Calculated properties

TiVSi4 in Amm2, ε_biax = -1.2% in the (010) plane
functional: SevenNet-l3i5 (machine-learned potential)
energy relative to the unstrained cell: 1.872 meV/atom
mean in-plane stress, positive in tension: -1.819 GPa

AgAlTe2 in P-3m1, ε_biax = +1.5% in the (0001) plane
functional: PBE
density of states within about 0.2 eV of the Fermi level: 0.168 states/eV per atom
mean Fermi velocity: 4.293 10⁵ m/s
energy relative to the unstrained cell: 2.499 meV/atom
mean in-plane stress, positive in tension: 1.125 GPa

CsCl-type VRu, ε_biax = -1% in the (001) plane
functional: PBE
remark: without LO-TO splitting
top optical phonon: 84 cm⁻¹

CaBrCl in P2/m, ε_biax = -2.4% in the (001) plane
functional: PBE
remark: doubtful
hole mass (harmonic mean over directions): 1.526 m_e

Pr2O3 in P-3m1, ε_[0001] = -1%, uniaxial
functional: SevenNet-0 (machine-learned potential)
energy relative to the unstrained cell: 0.432 meV/atom
uniaxial stress, positive in tension: -0.885 GPa

GeTi2O6 in C2
functional: rigid-ion Morse (force field)
remark: doubtful; without LO-TO splitting
top optical phonon: 1006 cm⁻¹

LiMoP2O8 in P3
functional: r²SCAN
net moment: 0.08 μB per atom

alpha-Si3N4, P = 3 GPa
functional: GFN1-xTB (tight binding)
volume: 11.3 Å³ per atom
experiment: Si3N4 (P31c) at ambient pressure: volume 10.49 Å³/atom (diffraction)